Calculated properties

vdW-DF-cx run on inverse Heusler Fe₂CoGa finished: unit-cell parameter a = 5.653 angstrom
r2SCANh run on monoclinic NaV₂O₄ (space group #15) finished: net spin moment = 0.43 μ_B/atom
QSGW run on orthorhombic SiP (space group Cmc21), on the r2SCAN+rVV10 structure finished: computed min. direct gap = 2.46 eV [lab value: band gap 1.71 eV]
DFT-PBEsol run on gamma'-MoC (space group P63/mmc) finished: unit-cell parameter a = 2.979 angstrom, lattice constant c = 10.664 angstrom [lab value: a = 2.932, c = 10.97 Å (γ', TiP type, probably stabilised by oxygen or other impurities)]
r2SCAN+D4 run on zinc-blende CdTe (space group F-43m) finished: static ε_r = 10.5 [lab value: static permittivity 10.2 (zincblende, 300 K)]
AM05 run on orthorhombic BaZnF₄ (space group #36) finished: unit-cell parameter a = 4.177 angstrom, cell length b = 14.736 angstrom, lattice constant c = 5.882 angstrom [lab value: a = 4.19, b = 14.518, c = 5.836 Å (50 K, diffraction, on the paper's own axes)]
DFT-r2SCAN run on half-Heusler MnNiSb finished: cell volume per atom = 17.0 Å^3/atom [lab value: volume 17.29 Å³/atom (diffraction)]
AM05 run on orthorhombic BaBr₂ finished: unit-cell parameter a = 8.252 angstrom, cell length b = 4.990 angstrom, lattice constant c = 9.918 angstrom [lab value: a = 8.276, b = 4.956, c = 9.919 Å (diffraction, on the paper's own axes)]
HSE06, corrected for spin-orbit coupling run on Cs2CdSn3Se8 (space group P212121) finished: ΔH_f = -0.76 eV per atom
revPBE run on rutile MgF₂ finished: ΔH_f = -3.40 eV per atom [lab value: formation enthalpy -263.5 kcal/mol (single crystal, 298 K)]
AM05 run on L12-ordered Mn₃Ir finished: unit-cell parameter a = 3.610 angstrom [lab value: a = 3.77 Å]
SCAN run on 3R-AgGaO₂ finished: bulk modulus B = 161 GPa [lab value: bulk modulus 169 GPa (3-layer polytype, powder, synchrotron XRD to 9.7 GPa)]